[HSE06] Pd4PtTa2 in C2/m, #12, (100) surface plane, 8.9 Å slab: work function = 4.56 eV
[SevenNet-l3i5 (machine-learned potential)] CoIrRu2 in P-6m2, #187, (11-20) surface plane, 6.7 Å slab: E_surf = 2.76 J/m²
[sX-LDA] Ba2VO4 in I4/mmm, (001) surface, 6.6 Å film (remark: doubtful: this k-mesh is coarse for a metal): electron affinity (EA) = 0.89 eV
[r²SCAN+D3(BJ)-ATM] ZnMgTe2 in Pna21, #33, (010) surface plane, 13.3 Å slab: IP = 5.82 eV
[HISS] NiCuAl2 in Fm-3m, (110) surface, 8.2 Å film (remark: doubtful): density of states within about 0.2 eV of the Fermi energy = 0.262 states/eV per atom
[HSE06] VBaAs2O8 in C2/m, #12: calculated band-gap energy = 2.79 eV
[r2SCAN] Y6BiSe5 in C2/m, S substituting for Se (site 2 of 3), 1 in 15: density of states within about 0.4 eV of the Fermi energy = 0.446 states/eV per atom
[SG4] SrCu2SiS4 in I-42m, (100) surface, 12.3 Å film: IP = 4.67 eV
[r2SCAN] rock-salt SnTe in Fm-3m, #225, S_Te, x_S = 6.25%: cell parameter a = 6.387 Å, mean distance between the dopant and its 6 nearest neighbours = 3.131 Å, atomic volume change ΔΩ/Ω_0 = 0.534 %
[r²SCAN+rVV10] Y2GeO5 in C2/c, C substituting for O (site 5 of 5), 1 in 20: ΔE_sub = 8.31 eV
[WC] TiSiO4 in F-43m, #216, vanadium incorporated on the Si sublattice, substitution level 1/4: total magnetization of the cell = 1 μB, highest spin magnetic moment among all atomic sites = 0.720 μB
[LDA] ZnRhMg in I4/mmm, #139, (001) surface plane, 13.6 Å slab: work function = 3.49 eV
[PBEsol] Cu2V in P6/mmm, #191: elastic modulus C13 = 77.81 GPa, elastic modulus C33 = 423.1 GPa, elastic modulus C44 = 51.80 GPa, VRH Poisson's ratio = 0.294, polycrystalline longitudinal sound velocity = 6.071 km/s, speed of sound (shear waves, polycrystal) = 3.278 km/s
[MS1] Ca3Sr2Ba4 in C2/m, #12, (100) surface plane, 9.4 Å slab: work function = 2.23 eV
[r2SCAN] Ta2O5 in Pbam, #55 (remark: doubtful): hole effective mass (harmonic mean over directions) = 4.714 mₑ
[LDA] D019 Ir3Mo, Cu_Mo, substitution level 1/6 (remark: doubtful: it includes the strain energy of another functional's geometry): ΔE_sub = 1.71 eV
[PBEsol] Ni4Co in R-3m, #166: ΔE_f = 0.00 eV per atom
[SOGGA11] Cu4Ni2InSn in Imma: density of states within about 0.4 eV of the Fermi energy = 0.449 states/eV per atom
[PBEsol] ScY2N3 in Cmc21, #36: calculated width of the largest electronic gap close to E_F = 0.966 eV, calculated ε(lowest unoccupied) − ε(highest occupied) = 0.966 eV
[LDA] CdHgS2 in P-4m2, (100) surface, 14.5 Å film (remark: doubtful: it includes the strain energy of another functional's geometry): E_surf = 0.44 J/m²
[r²SCAN+D3(BJ)-ATM] Mg4STe3 in Pmm2, #25, As_S, substitution level 1/4 (remark: doubtful: it includes the strain energy of another functional's geometry): ΔE_sub = 3.09 eV
[r²SCAN+D3(BJ)-ATM] Al2LaBaO6 in Fm-3m, #225, K_La, substitution level 1/4: ΔE_sub = 8.62 eV
[HSE06] Cs2NaLiTeSe in I212121: calculated band-gap energy = 3.13 eV
[PBEsol] AuPdCa2 in P4/mmm, #123, Cd_Ca, substitution level 1/16: density of states within about 0.4 eV of the Fermi energy = 0.426 states/eV per atom
[GFN1-xTB (tight binding)] W3NbS7Se in P3m1, #156, neutral Vac_S (site 3 of 7), cell size N_atoms = 36: density of states within about 0.4 eV of the Fermi energy = 0.316 states/eV per atom
[HSE06] HfBaAs2O8 in P-3, #147, Ge_As, substitution level 1/6 (remark: doubtful: it includes the strain energy of another functional's geometry): ΔE_sub = 1.33 eV
[HISS] CuPt6Co5, (010)-oriented film, thickness ≈ 11 Å, indexed as {110} in the underlying tetragonal cell, Fe substituted for the outermost Co (remark: doubtful: the cells may be in different spin or electronic states, so their differences needn't come from the stated change): net magnetization = 1.34 Bohr magnetons per atom
[MS1] Rh5Pt4 in I4/mmm, (001) surface, 7.7 Å film: work function = 5.36 eV
[LDA] Al4CuCoRu2, (110)-oriented film, approximately 8 Å thick, with Ir on the outermost Al sites: density of states within about 0.2 eV of the Fermi energy = 0.919 states/eV per atom, spin polarization around the Fermi energy = -13.09 %, highest spin magnetic moment among all atomic sites = 1.045 μB
[HSE06] AuAl8 in I4/mmm: calculated band-gap energy = 0.00 eV
[r2SCAN] Ga4InN2As3 in R3m, #160, (11-20) surface plane, 7.4 Å slab: electron affinity (EA) = 3.84 eV
[PBEsol] In2AuYb in Cmcm, #63: cell parameter a = 4.510 Å, cell parameter along the b axis = 10.67 Å, c-axis length = 7.518 Å, ρ_calc = 11.01 g/cc, mean nearest-neighbour (NN) spacing = 2.865 Å, minimum distance between any two atoms = 2.799 Å [expt.: a = 4.559, b = 10.764, c = 7.552 Å (diffraction, on the paper's own axes)]